[DD-RSH-CAM with spin-orbit coupling] stannite-type Cu2MgSnS4: calculated energy band gap = 2.08 eV; vs experimental value: band gap = 1.6 eV
[HSE06 hybrid DFT] ordered In0.5Al0.5P (space group Cm, #8): calculated energy band gap = 2.33 eV; vs experimental value: In0.5Al0.5P (alloy, F-43m): smallest direct gap = 2.69 eV (film, 5 K)
[HSE06 hybrid DFT] ordered Ba2PtHf0.5Ti0.5O6 (space group P-3m1, #164): calculated energy band gap = 3.62 eV
[HSE06 hybrid DFT] Li6MgTe4 (space group R-3m, #166): calculated energy band gap = 2.92 eV
[r2SCAN meta-GGA] Ni3CuSi8 (space group Pm-3m, #221): calculated energy band gap = 0.00 eV
[r2SCAN meta-GGA] Ni3GaTe2 (space group P63/mmc, #194): calculated energy band gap = 0.00 eV
[HSE06 hybrid DFT] AgInSe2 (space group R-3m): calculated energy band gap = 0.09 eV; vs experimental value: AgInSe2 (chalcopyrite, I-42d): band gap = 1.24 eV
[HSE06 hybrid DFT] TeSe2O6 (space group P21/c, #14): calculated energy band gap = 2.92 eV
[HSE06 hybrid DFT] SrP3 (space group C2/m, #12): calculated energy band gap = 0.32 eV
[HSE06 hybrid DFT] LiZnGaSi3S3 (space group Pmc21, #26): calculated energy band gap = 1.11 eV
[HSE06 hybrid DFT] Rb3Cu3W2S7 (space group P21): calculated energy band gap = 0.36 eV
[HSE06 hybrid DFT] Ag2CdSnSe2S2 (space group C2): calculated energy band gap = 1.20 eV
[r2SCAN meta-GGA] LiBaCuS2 (space group Fddd): calculated energy band gap = 1.16 eV
[r2SCAN meta-GGA] Li3Pd2H3 (space group Pmmm, #47): calculated energy band gap = 0.00 eV
[an optimally tuned hybrid with spin-orbit coupling] GeSe2 (space group Fdd2, #43): calculated energy band gap = 2.93 eV; vs experimental value: GeSe2 (amorphous): optical gap = 2.2 eV (optical absorption)
[r2SCAN meta-GGA] Sc3Si2S (space group Pmmn, #59): calculated energy band gap = 0.00 eV